trigonal InAlCO (space group #156), -2.4% biaxial strain in the (0001) plane
functional: WC
calculated band gap: 0.0 eV

rhombohedral ordered Mg₀.₅Zn₀.₅O (space group #160)
functional: SevenNet-l3i5 (machine-learned potential)
volume: 12 Å³ per atom

MgTiO3 (space group P4mm)
functional: GW (G0W0@PBE)
calculated smallest direct gap: 5.108 eV
expt.: MgTiO3 (R-3): band gap 3.7 eV (298 K)

Zr3CN2 (space group C2/m), C2/m order with 44% unlike pairs
functional: r2SCAN
remark: doubtful: it includes the strain energy of another functional's geometry
formation energy: -1.7 eV per atom

monoclinic Ta₂NbVO₁₀ (space group #6), +1% biaxial strain in the (100) plane
functional: r2SCAN
volume: 14 Å³ per atom

monoclinic HfWO₄ (space group #7)
functional: PET-OMat-S (machine-learned potential)
bulk modulus: 221 GPa

In2TeSe, sheet
functional: r2SCAN
calculated smallest direct gap: 1.588 eV

hexagonal Cs₅NaSe₃ (space group #189)
functional: PET-OMAD-S (machine-learned potential)
bulk modulus: 11 GPa

tetragonal InGa₃Al₂P₆ (space group #115), -3% biaxial strain in the (110) plane
functional: PBEsol
remark: doubtful
mean electronic relative permittivity: 9.950
long-wavelength refractive index (mean over directions): 3.154

tetragonal MgLaLuO₄ (space group #107), at 6 GPa
functional: PBEsol
mean electron effective mass: 0.52 electron masses

tetragonal ScInAlN₃ (space group #107), +1% uniaxial strain along [110]
functional: PBEsol
lattice constant a: 3.165 Å
lattice constant c: 13.10 Å
density: 5.792 g/cm³
mean distance to the nearest neighbour: 2.073 Å
shortest distance from N to its first shell of neighbours: 2.027 Å
longest distance from N to its first shell of neighbours: 2.416 Å

cubic Ge₅As₃ (space group #221)
functional: LDA+SOC
calculated band gap: 0.0 eV

cubic CsCl (space group #221)
functional: MS2
remark: without LO-TO splitting
highest zone-center phonon frequency: 93 cm⁻¹
expt.: CsCl (Pm-3m): highest zone-centre phonon 101 cm⁻¹ (film, far-infrared transmission)

Ti5C2N3 (space group R-3m), -2% biaxial strain in the (0001) plane
functional: GFN1-xTB (tight binding)
energy relative to the unstrained cell: 10.21 meV/atom
mean in-plane stress, positive in tension: -9.411 GPa

TiSiO4 (space group Cmmm)
functional: r2SCAN
bulk modulus: 269 GPa

2H-WSe₂ (space group #194), -2.4% biaxial strain in the (0001) plane
functional: PET-OMAD-S+D3(BJ) (machine-learned potential)
volume: 18 Å³ per atom
expt.: unstrained WSe2 (P63/mmc): volume 20.26 Å³/atom (diffraction)

monoclinic GeSSe (space group #9)
functional: PET-OMat-S+D3(BJ) (machine-learned potential)
remark: doubtful: it relaxed to a cell whose proportions differ from the given one's by over 8%
volume: 25 Å³ per atom

cubic Mn₃AlC (space group #221)
functional: PBEsol
net magnetic moment: 0.7 μB per atom
expt.: saturation moment per atom 0.726 μB (powder, 77 K, Faraday balance)

rhombohedral Pb₂SnHfO₆ (space group #160), -1.5% uniaxial strain along [11-20]
functional: PET-MAD-S 1.6 (machine-learned potential)
energy relative to the unstrained cell: 2.039 meV/atom
uniaxial stress, positive in tension: -3.061 GPa

BC8 Ge, -2% biaxial strain in the (111) plane
functional: GFN1-xTB (tight binding)
density of states within about 0.2 eV of the Fermi level: 0.194 states/eV per atom
energy relative to the unstrained cell: 6.742 meV/atom
mean in-plane stress, positive in tension: -2.382 GPa

rhombohedral GaP (space group #166), -0.5% biaxial strain in the (11-20) plane
functional: PBEsol
remark: doubtful
mean electron effective mass: 0.27 electron masses
expt.: GaP (F-43m): electron mass 0.25 m_e (n-type, cyclotron mass, B along [100], pulsed-field cyclotron resonance)

monoclinic TiNb₂TaC₄ (space group #10), +2.4% uniaxial strain along [010]
functional: PET-MAD-S 1.6 (machine-learned potential)
energy relative to the unstrained cell: 6.617 meV/atom
uniaxial stress, positive in tension: 8.318 GPa

tetragonal In₂Ga₂Al₃P₇ (space group #119), -1% uniaxial strain along [001]
functional: LDA
hole mass (harmonic mean over directions): 0.243 m_e

Mo2GaC MAX phase (space group P63/mmc), +1.2% biaxial strain in the (0001) plane
functional: r2SCAN
volume: 13 Å³ per atom